At the PBE level, rhombohedral Bi1 Se3 Y1 (R3m) shows a mean atomic volume of 31 Å³/atom.
According to r²SCAN, SrSnN2 (Pbca) has a heat of formation of -0.5 eV/atom.
At the r²SCAN+rVV10 level, CsVCl3 (P63/mmc) shows a highest magnetic moment on any atom of 2.37 Bohr magnetons, a saturation magnetic polarisation Js of 0.00 T and an energy gain of the FM state over the most stable alternative spin configuration of -163 meV per magnetic atom. In the lab, it shows an ordered moment of 1.97 μB (for V, neutron diffraction).
According to PET-MAD, harmonic (on a structure that the potential relaxed and DFT didn't), tetragonal F13 Tl5 Zn2 (I4/mmm) has a lowest Γ-point optical phonon frequency from a machine-learned potential (negative if imaginary) of -53 cm⁻¹, a maximum phonon frequency at Γ from a machine-learned interatomic potential (no NAC) of 507 cm⁻¹, a minimum phonon frequency over cell-doubling q-points with a machine-learned interatomic potential (negative values denote imaginary frequencies) of -75 cm⁻¹, a MLIP minimum phonon frequency ω_min (negative if imaginary, otherwise 0) of -75 cm⁻¹ and a MLIP maximum phonon frequency of 510 cm⁻¹.